{"formula": "cobaltkieserite (H₂CoSO₅)", "xc": "r2SCAN", "remark": "doubtful", "theoretical width of the largest electronic gap close to EF [eV]": 1.682, "theoretical HOMO-LUMO gap [eV]": 1.682}
{"formula": "MgV₂O₂F₈", "case": "neutral missing vanadium atom in a sheet, 26-atom cell", "xc": "SOGGA", "theoretical width of the largest electronic gap close to EF [eV]": 1.219, "theoretical HOMO-LUMO gap [eV]": 0.207}
{"formula": "Ba4Bi2O", "sg": "P21/m", "xc": "DD-PBE0", "theoretical width of the largest electronic gap close to EF [eV]": 1.011, "theoretical HOMO-LUMO gap [eV]": 1.011}
{"formula": "BaSbGaS₄", "sg": "#11", "case": "Ge atom occupying a Ga lattice site, 1 in 4", "xc": "HSE06", "theoretical width of the largest electronic gap close to EF [eV]": 2.116, "theoretical HOMO-LUMO gap [eV]": 0.000}
{"formula": "cesium calcium iodide", "sg": "#167", "case": "neutral I interstitial, 30-atom cell", "xc": "DD-r2SCANH", "remark": "doubtful: the cell, or its vacuum, may be too small for this result", "theoretical width of the largest electronic gap close to EF [eV]": 3.099, "theoretical HOMO-LUMO gap [eV]": 2.474, "maximum local spin moment [Bohr magnetons]": 0.411}
{"formula": "Cd₆STe₅", "sg": "#156", "xc": "HISS", "theoretical width of the largest electronic gap close to EF [eV]": 1.514, "theoretical HOMO-LUMO gap [eV]": 1.514}
{"formula": "Fr₂LiAlF₆", "sg": "#164", "xc": "DD-r2SCANH", "theoretical width of the largest electronic gap close to EF [eV]": 11.76, "theoretical HOMO-LUMO gap [eV]": 11.76}
{"formula": "MgZn₂S₃", "sg": "#36", "case": "neutral missing Zn atom, 48-atom cell", "xc": "HSE06", "theoretical width of the largest electronic gap close to EF [eV]": 3.270, "theoretical HOMO-LUMO gap [eV]": 0.000, "total magnetization of the cell [Bohr magnetons]": 2, "maximum local spin moment [Bohr magnetons]": 0.337}
{"formula": "wurtzite zinc telluride", "experiment": "ZnTe (P63mc): band gap 2.3 eV (nanostructure, micro-photoluminescence of single nanowires at room temperature)", "xc": "TASK", "theoretical width of the largest electronic gap close to EF [eV]": 2.563, "theoretical HOMO-LUMO gap [eV]": 2.563}
{"formula": "Ag₂In₂SO₃", "sg": "#6", "xc": "HSE06", "theoretical width of the largest electronic gap close to EF [eV]": 0.444, "theoretical HOMO-LUMO gap [eV]": 0.444}
{"formula": "Ga₄VO₈", "sg": "#12", "case": "Co atom occupying a Ga lattice site (4-fold site), 1 in 8", "xc": "HSE06", "remark": "doubtful", "theoretical width of the largest electronic gap close to EF [eV]": 1.925}
{"formula": "ordered In₀.₂₅Ga₀.₇₅Sb", "sg": "#25", "case": "neutral In on the Ga site (site 1 of 2), 32-atom cell", "experiment": "undoped In0.25Ga0.75Sb (alloy, F-43m): band gap 0.5 eV (polycrystal, 300 K, electrical and optical)", "xc": "HSE06", "theoretical width of the largest electronic gap close to EF [eV]": 0.529, "theoretical HOMO-LUMO gap [eV]": 0.529}